Calculated properties

Within DFT-r2SCAN, Na2AlNiO4 (#10) (external pressure of 6 GPa) (remark: not the ground state) is found to have a volume of 9.2 Å³/atom.
Within PET-OMat-S+D3(BJ) (machine-learned potential), C2H8FN4O4P (Cc) (-1.6% uniaxial strain along [001]) is found to have a volume of 9.3 Å³/atom. In experiments on unstrained C2H8FN4O4P (Cc), the volume is 9.40 Å³/atom (120 K, diffraction).
Within HSE06+D3, C5N4 (#161) (under +4.5% shear between [1-100] and [11-20]) is found to have a ⟨d_NN⟩ of 1.185 angstrom, a shortest N–neighbor distance in the first coordination shell of 1.147 angstrom and a distance from N to its farthest first-shell neighbor of 1.148 angstrom.
Hf4Fe3Co (P4/mmm) was studied in MACE-MPA-0 (machine-learned potential) (remark: without LO-TO splitting), where its maximum zone-center phonon frequency (no LO-TO splitting) equals 224 cm^-1.
Within AM05, KSrSb (#129) is found to have an enthalpy of formation of -0.80 eV/atom.
C6H5BrN2 (#2) was studied in HISS+SOC, where its computed minimum vertical band gap equals 3.390 eV.
Within DFT-PBEsol, Pt5Li (#123) (cell parameters taken from Pt5Cu) is found to have a computed VBM–CBM gap of 0.00 eV.
ordered Ga0.5Al0.5Te (#140) was studied in LMBJ, where its computed minimum vertical band gap equals 0.601 eV.
Within DFT-r2SCAN, CdSnSTe (#119) is found to have a spectral reflectance at 589 nm of 49.67 %, a refractive index at 589 nm of 3.756, an optical extinction coefficient at a wavelength of 589 nm of 2.689, a refractive index at 193 nm of 1.298 and an optical extinction coefficient at a wavelength of 193 nm of 1.684.
Within MACE-MPA-0 (machine-learned potential), HgCdZn5O7 (#160) is found to have a lowest q = 0 optical phonon frequency ν_opt (minus sign if imaginary) of 13.86 cm^-1.
Within DFT-PBEsol, InSc2Al4N7 (#160) is found to have an electron effective mass of 0.37 m_e.
KLuTe2 (R-3m) was studied in DFT-PBEsol, where its c33 equals 50.51 GPa, its c44 equals 20.92 GPa, its VRH Poisson's ratio equals 0.241, its aggregate compressional wave velocity V_P equals 3.120 km/s, its transverse acoustic velocity v_T in polycrystalline form equals 1.823 km/s and its Debye temperature Θ_D from the average sound velocity equals 187.3 K.
C10H10Au2Cl2N2O2 (P-1) was studied in DFT (LDA) (remark: doubtful), where its harmonic average of the effective mass of holes over crystal directions equals 5.491 m_e.
Within DFT-r2SCAN, SrCoCuZn (#160) is found to have an enthalpy of formation of 0.04 eV/atom.
VNi2Te6 (#12) (external pressure of 1.5 GPa) was studied in HSE06+D3(BJ), where its net magnetization equals 0.21 Bohr magnetons per atom.
Within DFT-HSE06, D024 TiPt3 is found to have a computed VBM–CBM gap of 0.00 eV.
Within DFT-r2SCAN, BeHg2SeTe2 (#44) is found to have a volume of 28.5 Å³/atom.
Within PET-OMat-S (machine-learned potential), In4Sb3Se (#25) is found to have a volume of 28.7 Å³/atom.
Within DFT-PBEsol, ScBiO4 (#65) (+1% equibiaxial strain in (010)) is found to have a spectral reflectance at 589 nm of 21.68 %, a refractive index at 589 nm of 2.622 and an absorption edge at α = 10 μm⁻¹ of 2.169 eV.
ordered Sn0.5Ge1.5C3 (#119) was studied in TPSS, where its volume equals 11.8 Å³/atom.
HfSnPtSe6 (#146) (external pressure of 1 GPa) was studied in r2SCAN+D3(BJ), where its volume equals 24.0 Å³/atom.
LaOBr (#129) was studied in HSE06+D3, where its computed minimum vertical band gap equals 5.299 eV and its harmonic average of the effective mass of holes over crystal directions equals 0.729 m_e. As measured, LaOBr (P4/nmm) has an optical gap of 5.35 eV (powder, diffuse reflectance edge).
D019 Ni3Sn (external pressure of 8 GPa) was studied in DFT-r2SCAN, where its near-Fermi-level density of states (DOS, window half-width ≈ 0.2 eV) equals 0.528 states/eV per atom.
Au2In2S3Te (#5) was studied in SG4 (remark: without LO-TO splitting), where its maximum zone-center phonon frequency (no LO-TO splitting) equals 334 cm^-1.
BaSrIrO4 (#107) was studied in DFT-PBEsol, where its net magnetization equals 0.06 Bohr magnetons per atom.
Rb2NaNF6 (Fm-3m) was studied in SevenNet-0 (machine-learned potential), where its volume equals 14.7 Å³/atom.
Within TASK, P4SeO7 (#2) (external pressure of 6 GPa) is found to have a harmonic average of the effective mass of holes over crystal directions of 1.528 m_e.
Within MGGAC, FeNi3S4 (#215) (remark: doubtful) is found to have a net magnetization of 0.00 Bohr magnetons per atom.
Within optB88-vdW, MgCd2Zn2O5 (C2) (remark: doubtful: it includes the strain energy of another functional's geometry) is found to have a total energy with respect to the I-4m2-ordered phase of -1.761 meV/atom.
Within MS-PBEl, ZrCr6Ge6 (#191) (-2.25% strain along [0001], no Poisson relaxation) is found to have a near-Fermi-level density of states (DOS, window half-width ≈ 0.4 eV) of 0.698 states/eV per atom.
Within DFT-r2SCAN, RuCo2Al3 (#123) is found to have an enthalpy of formation of -0.59 eV/atom.
Within r2SCAN+D3(BJ)+SOC, BiAs7S12 (#6) (remark: doubtful: it includes the strain energy of another functional's geometry) is found to have an enthalpy of formation of -0.20 eV/atom.